At the TPSSh level, YKTe2 [P-3m1] shows a calculated energy band gap of 2.0 eV.
At the HSE06 level, TaNb2W2Mo [Cmmm] shows a calculated energy band gap of 0.0 eV.
At the HSE06 level, RhNaCs2I4Br2 [C2/m] shows a calculated energy band gap of 2.3 eV.
According to GW (G₀W₀@r2SCAN), NaHS [P21/m] has a calculated energy band gap of 5.7 eV.
At the HSE06 level, MgO2 [Pa-3] (+3% uniaxial strain along [001], other dimensions held) shows a calculated energy band gap of 6.4 eV. Experiment gives MgO2 (Pa-3) an optical gap of 4.41 eV (nanostructure, UV-Vis absorption).
At the HSE06 level, HgMgLiP [F-43m] shows a calculated energy band gap of 0.3 eV.
At the LDA level, MgSrO2 [P4/nmm] (using the BaMgO2 cell parameters) shows a calculated energy band gap of 2.7 eV.
At the HSE12s level, Au2AgAl [P4/mmm] shows a calculated energy band gap of 0.0 eV.
According to HSE06, Ga2AlBSb4 [P3m1] (+1% biaxial strain in the (0001) plane) has a calculated energy band gap of 0.0 eV.
At the HSEsol level, TiAl [P4/mmm] (on the lattice of MnAl) shows a calculated energy band gap of 0.0 eV. In the lab, unstrained TiAl (phase not stated) shows a band gap of 0 eV (metallic, no gap).
At the WC level, AgScSeTe [R-3m] (under 0.5 GPa) shows a calculated energy band gap of 0.9 eV.
According to WC, In5AlNi2Co4 [I4/mmm] has a calculated energy band gap of 0.0 eV.
According to MN15, In4AsPSb2 [Cm] has a calculated energy band gap of 1.2 eV.
According to HSEsol+SOC, Zn3HgCd2S6 [P3m1] (biaxially strained by -2% in the (10-10) plane) has a calculated energy band gap of 1.8 eV.
According to HSE06+D3(BJ), SnHf2S2Se4 [P3m1] (biaxially strained by -3% in the (0001) plane) has a calculated energy band gap of 0.4 eV.
According to HISS, NiAgSb2 [P-3m1] has a calculated energy band gap of 0.0 eV.
At the HISS level, FeTi2H2 [I4/mmm] shows a calculated energy band gap of 0.0 eV.
At the HISS level, ScRh2Si2 [I4/mmm] shows a calculated energy band gap of 0.0 eV.
According to rev-vdW-DF2, SrMg5 [P6/mmm] (on the lattice of SrIn5) has a calculated energy band gap of 0.0 eV.
According to r2SCAN, GeSi4C4Sn [I-4] (+0.75% [001] uniaxial strain) has a calculated energy band gap of 1.3 eV.
According to PBEsol+DMFT, TiHfSSe3 [P3m1] (at 1.5 GPa) has a calculated energy band gap of 0.0 eV.
At the HSE06 level, TiGeO4 [C2/m] shows a calculated energy band gap of 4.5 eV.
According to PBEsol+DMFT, Zn3Ti2Hf [P4/mmm] has a calculated energy band gap of 0.0 eV.
According to HISS, NiCuAl2 [R3m] has a calculated energy band gap of 0.0 eV.